First-principles data

Within HSE06, the (100) surface of LaNi2SbN (Cmcm) (5.6 Å film) is found to have a calculated bandgap energy of 0.00 eV.
A molybdenum dopant on a palladium site in PdNiGe (P4/nmm, #129) (25% Mo doping) was studied in AM05, where its mean density of states in a window of roughly ±0.4 eV centred on E_F equals 0.641 states/eV per atom.
Within vdW-DF2, a (110) film of WIr2Ga (about 10 Å thick, with Sn for the outermost Ga) is found to have a work function φ of 4.71 eV.
Within rVV10, PtTa2S4Se2 (C2/m, #12) is found to have a mean atomic volume of 21.0 A^3/atom.
Within WC, Rb3RhH6 (Fm-3m, #225) is found to have a calculated largest eigenvalue gap in the neighborhood of the Fermi level of 2.942 eV and a calculated E_gap (HOMO-LUMO) of 2.942 eV.
Within r²SCAN, a (010) slab of Ti2ZnGe3 (Amm2, #38) (7.3 Å thick film) (remark: doubtful: the cells may differ in a second way, such as a distortion that only some of them made, so their differences needn't come from the stated change) is found to have a surface formation energy of 1.92 J/m2.
A sheet of Ag2HfCl6 (P-31m) (2 layers) was studied in rVV10, where its conduction band minimum below the vacuum level equals 4.51 eV.
CaCu2Si (P63/mmc, #194) was studied in r²SCAN, where its mean density of states in a window of roughly ±0.2 eV centred on E_F equals 0.346 states/eV per atom.
Within LDA, TiNbSi4 (C2/m) (remark: doubtful: it includes the strain energy of another functional's geometry) is found to have a formation energy of -0.58 eV/atom.
Within rev-vdW-DF2, a (11-20) slab of HfTa3C2As2 (P3m1, #156) (6.6 Å thick film) (remark: doubtful: it includes the strain energy of another functional's geometry) is found to have a surface formation energy of 2.64 J/m2.
Within r²SCAN+rVV10, a neutral vacant nickel site (13-fold site) in Ni5As2 (C2/c, #15) (28-atom host supercell) is found to have a mean density of states in a window of roughly ±0.4 eV centred on E_F of 0.635 states/eV per atom.
The (001) surface of ZnVO3 (P-1) (10.0 Å film) was studied in HSE06, where its net magnetization equals 0.20 μ_B/atom.
A neutral vacant potassium site (site 2 of 2) in K2NaInBr4 (P2/m, #10) (32-atom supercell, elemental reference states) was studied in PBEsol, where its defect formation enthalpy ΔH_f equals 3.22 eV.
Within HSE06, a neutral Se vacancy (site 2 of 2) in a sheet of Hf2S3Se (36-atom cell) is found to have an ionisation energy of 4.73 eV.
Within r²SCAN, Sn substituting for Mn in MnFe2Al (I4/mmm) (1 in 8) (remark: doubtful: the moment doesn't fit the electron count, so bands are partly filled on this k-mesh) is found to have a net spin magnetic moment per cell of 3.402 μ_B and a largest single-site spin moment (m_max) of 2.864 μ_B.
A titanium dopant on a vanadium site in ScVO4 (Cmcm, #63) (substitution level 1/6) was studied in r²SCAN, where its substitution energy equals 1.37 eV.
Within PBEsol, a (001) slab of IrPd8 (I4/mmm, #139) (7.7 Å thick film) is found to have a surface formation energy of 2.00 J/m2.
A neutral Ti vacancy (site 1 of 2) in ZrTi3O8 (P-4m2) (48-atom cell, from the pure elements) was studied in optPBE-vdW (remark: doubtful: it includes the strain energy of another functional's geometry), where its defect formation enthalpy ΔH_f equals 15.81 eV.
Within r²SCAN, Cu substituting for Pd (site 4 of 4) in Y3Pd8Au (Cm) (1 in 24) (remark: doubtful: the cells may differ in a second way, such as a distortion that only some of them made, so their differences needn't come from the stated change) is found to have a lattice parameter a of 9.154 angstrom and a lattice parameter b of 5.366 angstrom.
Within HSE06, ordered Li2BaAs0.5P1.5 (Amm2, #38) is found to have a m_e* of 0.38 m_0.
Within r²SCAN+D4, the (001) surface of LiGaSi2O6 (C2/c) (7.4 Å film) is found to have a surface formation energy of 1.71 J/m2.
A (110) slab of Hf4VC5 (I4/mmm, #139) (9.1 Å thick film) was studied in PBEsol, where its mean density of states in a window of roughly ±0.2 eV centred on E_F equals 0.246 states/eV per atom.
A (111) slab of Pd3Ag (Pm-3m, #221) (6.8 Å thick film) was studied in r²SCAN, where its surface formation energy equals 1.39 J/m2.
Within SevenNet-l3i5 (machine-learned potential), BaBiS2F (P4/nmm, #129) is found to have a formation energy of -1.78 eV/atom.
Within HSE06, Sn substituting for Ge in BaNi2Ge (P63/mmc) (1 in 8) is found to have a substitution energy of 0.35 eV.
Within PBEsol, Ti12Al2SnPb (P3m1, #156) is found to have a mean density of states in a window of roughly ±0.4 eV centred on E_F of 1.113 states/eV per atom, a highest zone-center phonon frequency of the computed cell of 301.7 cm^-1 and an energy relative to the composition-weighted average of Ti6AlSn and Ti6AlPb in their P-3m1 forms of 0.653 meV per atom.
Within r²SCAN, Sc2Te3 (C2/c, #15) is found to have a mean atomic volume of 30.4 A^3/atom. As measured, Sc2Te3 (Fddd) has a volume of 29.41 Å³/atom (298 K, diffraction).
Within HSE06, a (010) slab of Pd3Te2 (Ibam, #72) (16.4 Å thick film) is found to have a work function φ of 4.75 eV.
Within r²SCAN+D3(BJ)+SOC, Sc2InN3 (Pmmn, #59) is found to have a mean atomic volume of 11.7 A^3/atom.
Within r²SCAN, ordered Cd0.6Zn0.4Te (I-4m2, #119) is found to have a m_e* of 0.10 m_0.
A scandium substitutional in Rh (Fm-3m, #225) (substitution level 1/27) was studied in rev-vdW-DF2 (remark: doubtful: it includes the strain energy of another functional's geometry), where its substitution energy equals -2.10 eV.
The (11-20) surface of InBP2 (P3m1) (3.6 Å film) was studied in r²SCAN, where its avg. NN distance r_NN equals 2.099 angstrom, its film thickness (nucleus to nucleus) equals 2.982 angstrom and its shortest interatomic distance d_min equals 1.862 angstrom.